DFT results

| Compound | Symmetry | Case | Method | Volume [Å³ per atom] | observed |
|---|---|---|---|---|---|
| PrBi₂O₄I | P4/mmm | at 16 GPa | PBEsol | 15.7 | PrBi2O4I (P4/mmm) at ambient pressure: volume = 18.94 Å³/atom (diffraction) |